First-principles data

When ZnSbAsO6 (P42nm) (temperature: 300) is calculated with HSE06, the lattice thermal conductivity in its best direction at 300 K by the Boltzmann equation in HSE06 is 17.14 W/(m K), the mean lattice thermal conductivity with one isotope of each element at 300 K by the Boltzmann equation in HSE06 is 17.35 W/(m K), the share of the heat-carrying phonons' scattering that is by four-phonon collisions at 300 K by the Boltzmann equation in HSE06 is 5.3 %, the free path beyond which half of the heat is carried at 300 K by the Boltzmann equation in HSE06 is 67.4 nm, the lattice thermal conductivity along a at 300 K by the Boltzmann equation in HSE06 is 16.90 W/(m K) and the lattice thermal conductivity along b at 300 K by the Boltzmann equation in HSE06 is 16.90 W/(m K).
When anatase titanium(IV) oxide (temperature: 300) is calculated with HSE06, the lattice thermal conductivity in its best direction at 300 K by the Boltzmann equation in HSE06 is 12.32 W/(m K), the mean lattice thermal conductivity with one isotope of each element at 300 K by the Boltzmann equation in HSE06 is 10.34 W/(m K), the share of the heat-carrying phonons' scattering that is by four-phonon collisions at 300 K by the Boltzmann equation in HSE06 is 12.2 %, the free path beyond which half of the heat is carried at 300 K by the Boltzmann equation in HSE06 is 22.8 nm, the lattice thermal conductivity along a at 300 K by the Boltzmann equation in HSE06 is 12.32 W/(m K) and the lattice thermal conductivity along b at 300 K by the Boltzmann equation in HSE06 is 12.32 W/(m K). Experiment gives TiO2 (I41/amd) a thermal conductivity of 13.9 W/(m K) (film, 345 nm, in the basal plane, 295 K, beam-offset time-domain thermoreflectance).
When Al4GeO8 (P-4m2) (temperature: 300) is calculated with HSE06, the lattice thermal conductivity in its best direction at 300 K by the Boltzmann equation in HSE06 is 34.51 W/(m K), the mean lattice thermal conductivity with one isotope of each element at 300 K by the Boltzmann equation in HSE06 is 34.17 W/(m K), the share of the heat-carrying phonons' scattering that is by four-phonon collisions at 300 K by the Boltzmann equation in HSE06 is 1.8 %, the free path beyond which half of the heat is carried at 300 K by the Boltzmann equation in HSE06 is 133.6 nm, the lattice thermal conductivity along a at 300 K by the Boltzmann equation in HSE06 is 34.51 W/(m K) and the lattice thermal conductivity along b at 300 K by the Boltzmann equation in HSE06 is 34.51 W/(m K).
We ran HSE06 on Ta2Co2InSb (tantalum cobalt indium antimonide) (P-4m2) (temperature: 300) and found that its lattice thermal conductivity in its best direction at 300 K by the Boltzmann equation in HSE06 is 19.74 W/(m K), its mean lattice thermal conductivity with one isotope of each element at 300 K by the Boltzmann equation in HSE06 is 19.32 W/(m K), its share of the heat-carrying phonons' scattering that is by four-phonon collisions at 300 K by the Boltzmann equation in HSE06 is 3.6 %, its free path beyond which half of the heat is carried at 300 K by the Boltzmann equation in HSE06 is 49.0 nm, its lattice thermal conductivity along a at 300 K by the Boltzmann equation in HSE06 is 19.74 W/(m K) and its lattice thermal conductivity along b at 300 K by the Boltzmann equation in HSE06 is 19.74 W/(m K).
When ScGa2RhO6 (scandium gallium rhodium oxide) (R-3m) (temperature: 300) is calculated with HSE06, the lattice thermal conductivity in its best direction at 300 K by the Boltzmann equation in HSE06 is 30.88 W/(m K), the mean lattice thermal conductivity with one isotope of each element at 300 K by the Boltzmann equation in HSE06 is 25.53 W/(m K), the share of the heat-carrying phonons' scattering that is by four-phonon collisions at 300 K by the Boltzmann equation in HSE06 is 5.6 %, the free path beyond which half of the heat is carried at 300 K by the Boltzmann equation in HSE06 is 44.7 nm, the lattice thermal conductivity along a at 300 K by the Boltzmann equation in HSE06 is 30.88 W/(m K) and the lattice thermal conductivity along b at 300 K by the Boltzmann equation in HSE06 is 30.88 W/(m K).
When YNb3O6 (Cm) is calculated with HSE06, the lattice thermal conductivity in its best direction at 300 K by the Boltzmann equation in HSE06 is 8.44 W/(m K).
We ran HSE06 on AcHO (F-43m) (temperature: 300) and found that its lattice thermal conductivity in its best direction at 300 K by the Boltzmann equation in HSE06 is 20.47 W/(m K), its mean lattice thermal conductivity with one isotope of each element at 300 K by the Boltzmann equation in HSE06 is 20.47 W/(m K), its share of the heat-carrying phonons' scattering that is by four-phonon collisions at 300 K by the Boltzmann equation in HSE06 is 6.5 %, its free path beyond which half of the heat is carried at 300 K by the Boltzmann equation in HSE06 is 240.5 nm, its lattice thermal conductivity along a at 300 K by the Boltzmann equation in HSE06 is 20.47 W/(m K) and its lattice thermal conductivity along b at 300 K by the Boltzmann equation in HSE06 is 20.47 W/(m K).
We ran HSE06 on Mg12SeS22 (P3) (temperature: 300) and found that its lattice thermal conductivity in its best direction at 300 K by the Boltzmann equation in HSE06 is 2.47 W/(m K), its mean lattice thermal conductivity with one isotope of each element at 300 K by the Boltzmann equation in HSE06 is 2.33 W/(m K), its share of the heat-carrying phonons' scattering that is by four-phonon collisions at 300 K by the Boltzmann equation in HSE06 is 11.0 %, its free path beyond which half of the heat is carried at 300 K by the Boltzmann equation in HSE06 is 13.5 nm, its lattice thermal conductivity along a at 300 K by the Boltzmann equation in HSE06 is 2.47 W/(m K) and its lattice thermal conductivity along b at 300 K by the Boltzmann equation in HSE06 is 2.47 W/(m K).
When SmBiAl2Mo2O12 (P21) (temperature: 300) is calculated with HSE06, the lattice thermal conductivity in its best direction at 300 K by the Boltzmann equation in HSE06 is 2.83 W/(m K), the mean lattice thermal conductivity with one isotope of each element at 300 K by the Boltzmann equation in HSE06 is 2.38 W/(m K), the share of the heat-carrying phonons' scattering that is by four-phonon collisions at 300 K by the Boltzmann equation in HSE06 is 12.4 %, the free path beyond which half of the heat is carried at 300 K by the Boltzmann equation in HSE06 is 11.8 nm, the lattice thermal conductivity along a at 300 K by the Boltzmann equation in HSE06 is 2.45 W/(m K) and the lattice thermal conductivity along b at 300 K by the Boltzmann equation in HSE06 is 2.83 W/(m K).
When Mg2SnGeN4 (I-4) (temperature: 300) is calculated with HSE06, the lattice thermal conductivity in its best direction at 300 K by the Boltzmann equation in HSE06 is 51.72 W/(m K), the mean lattice thermal conductivity with one isotope of each element at 300 K by the Boltzmann equation in HSE06 is 53.50 W/(m K), the share of the heat-carrying phonons' scattering that is by four-phonon collisions at 300 K by the Boltzmann equation in HSE06 is 1.7 %, the free path beyond which half of the heat is carried at 300 K by the Boltzmann equation in HSE06 is 303.2 nm, the lattice thermal conductivity along a at 300 K by the Boltzmann equation in HSE06 is 47.27 W/(m K) and the lattice thermal conductivity along b at 300 K by the Boltzmann equation in HSE06 is 47.27 W/(m K).
We ran HSE06 on Pt2Ga2O7 (platinum gallium oxide) (C2/m) (temperature: 300) and found that its lattice thermal conductivity in its best direction at 300 K by the Boltzmann equation in HSE06 is 50.54 W/(m K), its mean lattice thermal conductivity with one isotope of each element at 300 K by the Boltzmann equation in HSE06 is 23.46 W/(m K), its share of the heat-carrying phonons' scattering that is by four-phonon collisions at 300 K by the Boltzmann equation in HSE06 is 5.0 %, its free path beyond which half of the heat is carried at 300 K by the Boltzmann equation in HSE06 is 82.3 nm, its lattice thermal conductivity along a at 300 K by the Boltzmann equation in HSE06 is 3.86 W/(m K) and its lattice thermal conductivity along b at 300 K by the Boltzmann equation in HSE06 is 50.54 W/(m K).
When tungsten(IV) oxide (Fm-3m) (temperature: 300) is calculated with HSE06 (remark: without scattering by spins), the lattice thermal conductivity in its best direction at 300 K by the Boltzmann equation in HSE06 is 43.86 W/(m K), the mean lattice thermal conductivity with one isotope of each element at 300 K by the Boltzmann equation in HSE06 is 44.51 W/(m K), the lattice thermal conductivity along a at 300 K by the Boltzmann equation in HSE06 is 43.86 W/(m K), the lattice thermal conductivity along b at 300 K by the Boltzmann equation in HSE06 is 43.86 W/(m K) and the lattice thermal conductivity along c at 300 K by the Boltzmann equation in HSE06 is 43.86 W/(m K).
We ran HSE06 on KLa2Ga3GeAs4O2 (P21/m) (temperature: 300) and found that its lattice thermal conductivity in its best direction at 300 K by the Boltzmann equation in HSE06 is 6.87 W/(m K), its mean lattice thermal conductivity with one isotope of each element at 300 K by the Boltzmann equation in HSE06 is 5.08 W/(m K), its share of the heat-carrying phonons' scattering that is by four-phonon collisions at 300 K by the Boltzmann equation in HSE06 is 7.8 %, its free path beyond which half of the heat is carried at 300 K by the Boltzmann equation in HSE06 is 28.9 nm, its lattice thermal conductivity along a at 300 K by the Boltzmann equation in HSE06 is 6.11 W/(m K) and its lattice thermal conductivity along b at 300 K by the Boltzmann equation in HSE06 is 6.87 W/(m K).
When FeAlF6 (iron aluminum fluoride) (R-3) (temperature: 300) is calculated with HSE06 (remark: without scattering by spins), the lattice thermal conductivity in its best direction at 300 K by the Boltzmann equation in HSE06 is 7.63 W/(m K), the mean lattice thermal conductivity with one isotope of each element at 300 K by the Boltzmann equation in HSE06 is 6.74 W/(m K), the lattice thermal conductivity along a at 300 K by the Boltzmann equation in HSE06 is 6.30 W/(m K), the lattice thermal conductivity along b at 300 K by the Boltzmann equation in HSE06 is 6.30 W/(m K) and the lattice thermal conductivity along c at 300 K by the Boltzmann equation in HSE06 is 7.63 W/(m K).
We ran HSE06 on TiGeO4 (Cmmm) (temperature: 300) and found that its lattice thermal conductivity in its best direction at 300 K by the Boltzmann equation in HSE06 is 27.17 W/(m K), its mean lattice thermal conductivity with one isotope of each element at 300 K by the Boltzmann equation in HSE06 is 18.93 W/(m K), its share of the heat-carrying phonons' scattering that is by four-phonon collisions at 300 K by the Boltzmann equation in HSE06 is 6.7 %, its free path beyond which half of the heat is carried at 300 K by the Boltzmann equation in HSE06 is 25.8 nm, its lattice thermal conductivity along a at 300 K by the Boltzmann equation in HSE06 is 13.64 W/(m K) and its lattice thermal conductivity along b at 300 K by the Boltzmann equation in HSE06 is 15.13 W/(m K).
We ran HSE06 on Zn4Sn3O10 (Pmn21) (temperature: 300) and found that its lattice thermal conductivity in its best direction at 300 K by the Boltzmann equation in HSE06 is 28.82 W/(m K), its mean lattice thermal conductivity with one isotope of each element at 300 K by the Boltzmann equation in HSE06 is 19.69 W/(m K), its share of the heat-carrying phonons' scattering that is by four-phonon collisions at 300 K by the Boltzmann equation in HSE06 is 5.5 %, its free path beyond which half of the heat is carried at 300 K by the Boltzmann equation in HSE06 is 71.7 nm, its lattice thermal conductivity along a at 300 K by the Boltzmann equation in HSE06 is 28.82 W/(m K) and its lattice thermal conductivity along b at 300 K by the Boltzmann equation in HSE06 is 10.10 W/(m K).